First-principles data

Compound  Space group  System  Theory  Remark  Result  experiment
Ag1 Ba2 I1 O6  #148  -  r²SCAN  -  theoretical maximum gap around the Fermi energy 1.066 eV; theoretical E_LUMO − E_HOMO 1.066 eV  -
O4 Sn2 Ti1  #135  Sn-site W (W_Sn), 1/8 substitution  DD-RSH-CAM  doubtful: the moment doesn't fit the electron count, so bands are partly filled on this k-mesh  theoretical maximum gap around the Fermi energy 0.347 eV; theoretical E_LUMO − E_HOMO 0.000 eV; total magnetic moment per cell 1 μB; maximum site-projected spin moment 0.546 μB  O4 Sn2 Ti1 (P42/mbc): optical gap 1.5 eV (roughly, the onset of the photovoltage, at an unstated temperature, by surface photovoltage spectroscopy, on a powder)
O5 Sr1 V2  #11  Sr-site Rb (Rb_Sr), 1/4 substitution  HSE06  doubtful  theoretical maximum gap around the Fermi energy 2.407 eV; total magnetic moment per cell 0.000 μB; maximum site-projected spin moment 1.001 μB  -
ordered Mg0.375Zn0.625S0.625Se0.375  #156  neutral Se vacancy (V_Se) (site 1 of 3), 64-atom supercell  DD-r2SCANH  -  theoretical maximum gap around the Fermi energy 2.906 eV; theoretical E_LUMO − E_HOMO 2.906 eV  -
MoO3-II  P21/m  Zn substituting for Mo, 25% Zn  GW (G₀W₀@r2SCAN)  -  theoretical maximum gap around the Fermi energy 1.131 eV; theoretical E_LUMO − E_HOMO 1.104 eV  undoped MoO3 (orthorhombic alpha-MoO3, Pnma): band gap 3.2 eV
ordered In0.125Ga0.25Al0.625N  #115  neutral Ga vacancy (V_Ga), 32-atom supercell  HSE06  -  theoretical maximum gap around the Fermi energy 1.580 eV; theoretical E_LUMO − E_HOMO 1.184 eV; total magnetic moment per cell 3 μB; maximum site-projected spin moment 0.620 μB  -
F1 Mg3 Nb2 O7  #8  two widely spaced dopants  GW (G₀W₀@r2SCAN)  -  theoretical maximum gap around the Fermi energy 3.007 eV; theoretical E_LUMO − E_HOMO 2.748 eV  -
CuMoO4-III  -  Cu-site Re (Re_Cu), 1/4 substitution  mBEEF  not the ground state  theoretical maximum gap around the Fermi energy 0.267 eV; theoretical E_LUMO − E_HOMO 0.000 eV  -
B3 K1 O6 Zn1  #2  Zn-site Bi (Bi_Zn), 1/4 substitution  evGW0@r2SCAN  doubtful  theoretical maximum gap around the Fermi energy 3.773 eV  -
Ba1 Cu2 O2  #141  Ba-site Y (Y_Ba), 1/6 substitution  PBEsol  -  theoretical maximum gap around the Fermi energy 1.013 eV; theoretical E_LUMO − E_HOMO 0.000 eV  -
Ba2 Cu5 La1 S6  #12  S-site Sb (Sb_S) (3-fold site), 1/12 substitution  AM05+U  -  theoretical maximum gap around the Fermi energy 0.752 eV; theoretical E_LUMO − E_HOMO 0.000 eV  -
F1 Fe1 O4 S1  #15  Fe-site Sn (Sn_Fe), 1/4 substitution  DD-RSH-CAM  not the ground state  theoretical maximum gap around the Fermi energy 2.579 eV; theoretical E_LUMO − E_HOMO 2.312 eV; total magnetic moment per cell 14 μB; maximum site-projected spin moment 4.443 μB  -
monoclinic MgWO4  -  Mg-site Sr (Sr_Mg), 1/4 substitution  r²SCAN  -  theoretical maximum gap around the Fermi energy 3.799 eV; theoretical E_LUMO − E_HOMO 3.799 eV  undoped MgWO4 (P2/c): band gap 4.95 eV (77 K, excitation threshold of thermally stimulated luminescence)
Al1 Nb1 O4  #109  Al-site Ge (Ge_Al), 1/6 substitution  r2SCAN0  -  theoretical maximum gap around the Fermi energy 2.347 eV; theoretical E_LUMO − E_HOMO 2.179 eV; total magnetic moment per cell 1 μB; maximum site-projected spin moment 0.534 μB  -
titanite-type CaAlTaO5  -  -  B3PW91  -  theoretical maximum gap around the Fermi energy 5.792 eV; theoretical E_LUMO − E_HOMO 5.792 eV  -
Mg3VO4  Cmmm  Ta substituting for V, 1 in 4  RS-DDH  -  theoretical maximum gap around the Fermi energy 1.449 eV; theoretical E_LUMO − E_HOMO 1.449 eV; total magnetic moment per cell 0.000 μB; maximum site-projected spin moment 2.352 μB  -